Computed values

rhombohedral Br1 Cl1 K2 O6 (R3m), neutral K vacancy (site 1 of 2), 70-site supercell, all Δμ = 0 relative to the elemental phases by PBEsol → formation energy 5.2 eV
hexagonal Au1 Na1 Se1(112̄0) slab (P6₃/mmc), 6.6-Å-thick slab by r2SCAN+D3(BJ) → ionization potential 5.3 eV
PbSnTe2 (R-3m), (11-20) surface, 6.8 Å film by HSE06 (remark: doubtful: the step to a band edge, which was taken from another method's bands, may not hold here) → calculated band gap 0.0 eV
TiBiSc2O6 (R3) by HSE06 → net magnetic moment 0.1 μB per atom
monoclinic Nb1 Se2 Te6 W3 (Pm), nanosheet, layer number N = 1 by r2SCAN+rVV10 (remark: doubtful) → work function 4.6 eV
zinc-blende tin carbide by PBE → birefringence (extraordinary less ordinary index) 0.000
HfZrN2I2 (R3m), neutral Zr vacancy, 24-atom cell by PBEsol → net spin moment of the cell 0.000 μB, largest spin moment on one atom 0.000 μB
Sc5InN6 (C2/m), (100) surface, 9.6 Å film by r2SCAN → surface energy 2.9 J/m²
CuPt-ordered In2PAs (R3m), (11-20) surface, 8.5 Å film by PBE+D3(BJ) → calculated band gap 1.1 eV
B1 aluminum nitride(001) slab, 10.1-Å-thick slab by HSE06@PBE → calculated smallest direct gap 4.454 eV [observed: AlN (F-43m): smallest direct gap = 5.93 eV (film, spectroscopic ellipsometry)]
LiCu2VS4 (P-42m) by PBEsol (remark: doubtful) → hole mass (harmonic mean over directions) 0.820 m_e
FeB-type HfSi (Pnma), (010) surface, 3.8 Å film by rev-vdW-DF2 → density of states within about 0.2 eV of the Fermi level 0.577 states/eV per atom
tetragonal Be1 O2 Zn1 (I4̄2d), Ag at the Zn position, 1-in-10 replacement by PBE → calculated widest gap near the Fermi level 1.823 eV, calculated gap between filled and empty levels 0.252 eV
wurtzite cadmium telluride(112̄0) slab, 4.6-Å-thick slab by PBEsol → surface energy 0.2 J/m²
PtS2 (P-3m1), sheet, 3 layers by LAK → electron affinity 4.8 eV
TaWS4 (P-6m2) by PBE+D3(BJ) → bulk modulus 63 GPa
beta-MoSi2 (P6222), V substituting for Mo, 11.1% V by PBEsol → calculated gap between filled and empty levels 0.000 eV
orthorhombic ordered NiGe₀.₅Si₀.₅ (Pmc2₁) by PET-OMat-S (machine-learned potential) → volume 13 Å³ per atom
tetragonal ordered Ge₀.₅Si₀.₅O₂(110) slab (I4₁md), 8.6-Å-thick slab by PBE → electron affinity 5.5 eV
Rb3TaO8 (I-42m), F substituting for O (site 1 of 2), 1 in 16 by LDA → net spin moment of the cell 1 μB, largest spin moment on one atom 0.254 μB
monoclinic Al1 Ga1 In1 P3 (Cm), neutral P vacancy (next to 1 Al, 2 Ga and 1 In), 36-atom supercell, +1.6% in-plane biaxial strain, (100)-oriented in the ordered crystal's frame, pure-element reservoirs by SevenNet-0+D3(BJ) (machine-learned potential) → formation energy 2.7 eV
rhombohedral Ca₂NBr (calcium nitride bromide) (R3̄m), (112̄0) face, 5.5-Å-thick slab by SevenNet-l3i5 (machine-learned potential) → surface energy 0.7 J/m²
monoclinic As4 I3 P3 (Cm), nanosheet, layer number N = 1 by PBE+D3(BJ) → mean distance to the nearest neighbour 2.456 Å, height between the outermost atoms 5.950 Å, lattice constant a 3.696 Å, lattice constant b 9.825 Å
rhombohedral Bi1 Sb7 (R3m), neutral Bi antisite on the Sb site (site 3 of 3), cell size N_atoms = 32 by PBE → calculated gap between filled and empty levels 0.000 eV
L12 TiZn₃(111) slab, 8.9-Å-thick slab by PBE → work function 4.0 eV
Ti2SiGe (Pmmm), neutral Ge-on-Ti antisite (site 2 of 2), 32-atom cell, from the pure elements by PBE → formation energy 1.5 eV
hexagonal Mn3 Sn1(0001) slab (P6₃/mmc), 6.5-Å-thick slab by PBE → net magnetic moment 1.6 μB per atom
orthorhombic Mo1 Si8 Ta2 Ti1 (Pmm2) by PET-MAD-S 1.6 (machine-learned potential) → formation energy -0.3 eV per atom
Fe2CoPt (Immm), (010) surface, 4.3 Å film by r2SCAN → net magnetic moment 2.2 μB per atom
B2 PtAl (Pm-3m), (110) surface, 13.0 Å film by SevenNet-l3i5 (machine-learned potential) → surface energy 0.8 J/m²
zircon-type hafnium orthosilicate by MACE-MPA-0+D3(BJ) (machine-learned potential) → volume 11 Å³ per atom [observed: volume = 10.73 Å³/atom (diffraction)]
hexagonal Ga1 Mg1 Y1(101̄0) slab (P6̄2m), 18.5-Å-thick slab by PBEsol → calculated band gap 0.0 eV